First-principles data

* ZnAl2S4 (R-3m): r2SCAN+rVV10 cell volume per atom 20.0 Å³ per atom; vs experiment: ZnAl2S4 (Fd-3m): volume 17.88 Å³/atom (diffraction)